DFT (PBE) run on In2GaAlN4 in Ama2, #40 finished: volume = 13.5 Å³/atom
PET-OMAD-S (machine-learned potential) run on PbHfO2S in P4/mmm, #123, under 7.5 GPa finished: volume = 16.1 Å³/atom
DFT (PBEsol) run on corundum V2O3 in R-3c, #167, -3% biaxial strain parallel to (10-10) finished: volume = 9.2 Å³/atom; vs experimental value: unstrained V2O3 (R-3c): volume 9.88 Å³/atom (diffraction)
DFT (PBE) run on Sr2NbTiO6 in P4/mmm finished: volume = 12.8 Å³/atom
PET-OMat-S (machine-learned potential) run on Mg4PbSiO8 in F-43m, #216 finished: volume = 11.1 Å³/atom
PET-OMat-S (machine-learned potential) run on La2InAl2Sb in Imm2, #44, -3% biaxial strain parallel to (001) finished: volume = 26.4 Å³/atom
DFT (PBEsol) run on ZnSnS2 in R-3m, #166 finished: volume = 19.6 Å³/atom
PET-OMAD-S (machine-learned potential) run on WMo3N4 in P63mc, #186, under 7.5 GPa finished: volume = 9.7 Å³/atom
PET-OMat-S (machine-learned potential) run on Ti2Nb4C3 in P-3m1, #164 finished: volume = 14.0 Å³/atom
PBEsol+D3(BJ) run on Sn3Si in P-4m2, #115, uniaxial [110] strain of +1.6% finished: volume = 30.5 Å³/atom
DFT (PBEsol) run on CuAlCr4S8 in F-43m, #216, under 12 GPa finished: volume = 15.4 Å³/atom
PET-MAD-S 1.6+D3(BJ) (machine-learned potential) run on Y5AlAs6 in P-6m2 finished: volume = 28.8 Å³/atom